Calculated properties

Within HSE06@PBE, tetragonal Hf$_{3}$SnSe$_{8}$ (#81) is found to have a calculated bandgap of 2.14 eV.
Within r2SCAN meta-GGA, rocksalt strontium telluride is found to have a calculated bandgap of 2.15 eV. Experiment gives SrTe (Fm-3m) a smallest direct gap of 3.6 eV (optical spectroscopy).
Within HSE06@PBE, tetragonal BaFBr (#129) (fixed BaFCl cell) is found to have a calculated bandgap of 5.90 eV. As measured, unstrained BaFBr (P4/nmm) has an optical gap of 7.6 eV (excitation spectrum threshold).
rutile hafnium oxide was studied in GW (G0W0@PBE), where its calculated bandgap equals 5.75 eV. In the lab, HfO2 (amorphous) shows a band gap of 5.7 eV (electron energy loss spectroscopy).
Within LDA (VWN), sphalerite (zinc sulfide) is found to have a calculated bandgap of 1.90 eV. When it is measured, the band gap is 3.68 eV (cubic, 298 K).
Y2HfTiO7 (Cm) was studied in GLLB-SC, where its calculated bandgap equals 6.83 eV.
Within DFT (PBEsol), K3BaSe2Br (P4/mmm) is found to have a calculated bandgap of 1.01 eV.
Within PBE0@PBE, tetragonal HgSWO$_{6}$ (#113) is found to have a calculated bandgap of 3.85 eV.
Within B3PW91, half-Heusler SnPdHf is found to have a calculated bandgap of 1.16 eV.
monoclinic Al$_{2}$Ga$_{4}$P$_{5}$Sb (#6) (fixed Ga$_{4}$Al$_{2}$As$_{5}$Sb cell) was studied in HSE06 hybrid DFT, where its calculated bandgap equals 0.98 eV.
Within PBE0, tetragonal ScRbF$_{4}$ (#127) is found to have a calculated bandgap of 9.30 eV.
Within r2SCAN+rVV10, monoclinic MoCrB$_{8}$ (#12) (+2% biaxial strain parallel to (010)) is found to have a calculated bandgap of 0.00 eV.
orthorhombic TiLaNO$_{2}$ (#51) was studied in HSE06 hybrid DFT, where its calculated bandgap equals 1.77 eV.
Within DFT-LDA, rhombohedral HgPbSeTe (#160) is found to have a calculated bandgap of 0.00 eV.
galena (lead sulfide) (uniaxial strain ε = +1.2% along [111]) was studied in GW (G0W0@PBE), where its calculated bandgap equals 0.74 eV. When unstrained PbS (cubic, Fm-3m) is measured, the band gap is 0.41 eV (298 K).
Within vdW-DF-cx, tetragonal Fe$_{4}$AsPCl$_{2}$ (#99) (NSP calculation) is found to have a calculated bandgap of 0.00 eV.
MnFeCo2Ni4 (Pmm2) (+2% uniaxial strain along [100]) was studied in r2SCAN meta-GGA, where its calculated bandgap equals 0.00 eV.
Within GW (G0W0@PBE), tetragonal yttrium tantalate (#115) is found to have a calculated bandgap of 3.78 eV. Experimentally, YTaO4 (phase not stated) has an optical gap of 5.1 eV (absorbance spectrum).
Within PBE+D3(BJ), SiGe3O8 (Immm) (+3% biaxial strain in the (001) plane, other dimensions held) is found to have a calculated bandgap of 0.95 eV.
tetragonal Ga$_{2}$CoFe (#123) was studied in WC, where its calculated bandgap equals 0.00 eV.
Within HSE06@PBE, rhombohedral Al$_{3}$InO$_{6}$ (#146) (+2.4% biaxial strain parallel to (0001)) is found to have a calculated bandgap of 5.02 eV.
orthorhombic yttrium oxytungstate (#41) (fixed Bi$_{2}$WO$_{6}$ cell) was studied in PBE0@PBE, where its calculated bandgap equals 5.03 eV.
cinnabar-type mercury selenide (+2.25% (0001) biaxial strain, out-of-plane dimension fixed) was studied in GW (G0W0@PBE), where its calculated bandgap equals 1.33 eV. As measured, unstrained HgSe (F-43m) has a band gap of 0.0 eV (zero-gap material).
A freestanding sheet of gallium selenide was studied in DFT-LDA, where its calculated bandgap equals 2.00 eV.